1. Ti4Se5Te3 (Pm, No. 6), cell parameters taken from Mo4Se5Te3: PBE+D3(BJ) near-Fermi-level density of states (DOS, window half-width ≈ 0.4 eV) 0.672 states/eV per atom
2. Ba3ZrTi2O9 (Cmm2, No. 35): DFT (PBEsol) longest Ba–neighbour distance in the first coordination sphere 2.982 Å
3. TiRuO4 (P21/c), at 5 GPa: BLYP near-Fermi-level density of states (DOS, window half-width ≈ 0.4 eV) 0.644 states/eV per atom, spin polarization near the Fermi level -6.77 %, highest spin moment of any atom 0.155 μB
4. ScTaO4 (C2/c, No. 15): RPBE (remark: doubtful: it includes the strain energy of another functional's geometry) total-energy difference E − E_P-4m2 -106.8 meV atom⁻¹
5. PtS2 (P-3m1, No. 164), +1% (0001) biaxial strain: DFT-LDA frequency of the lowest Γ-point optical mode (negative values denote imaginary frequencies) 288.7 cm⁻¹
6. Ti6GaPb (P-6m2, No. 187), 4 GPa: DFT-LDA (remark: doubtful) near-Fermi-level density of states (DOS, window half-width ≈ 0.2 eV) 0.842 states/eV per atom
7. YInN2 (I4_1/amd, No. 141): MACE-MPA-0+D3(BJ) (machine-learned potential) (remark: without LO-TO splitting) maximum zone-center phonon frequency (no LO-TO splitting) 462 cm⁻¹
8. GaS (P-6m2): PBE+D3(BJ) harmonic average of the effective mass of holes over crystal directions 0.395 m_e
9. SnCd2Te3 (I4/mmm, No. 139), cell parameters taken from SnGe2Te3: DFT (PBE) calculated band gap 0.00 eV
10. HfGeSi2O8 (I-4m2, No. 119): DFT (PBE) harmonic average of the effective mass of holes over crystal directions 1.931 m_e
11. wurtzite AlP, +2% (0001) biaxial strain: GFN1-xTB (tight binding) energy difference ΔE with respect to the unstrained lattice 7.760 meV atom⁻¹, half-trace of the in-plane stress tensor (compression negative) 2.775 GPa
12. LaRu3Si2 (P6/mmm), at 4 GPa: r2SCAN meta-GGA (remark: doubtful: it relaxed to a cell whose proportions differ from the given one's by over 8%) cell volume per atom 16.3 Å³ per atom; vs measured: LaRu3Si2 (P63/m) at ambient pressure: volume 16.55 Å³/atom (diffraction)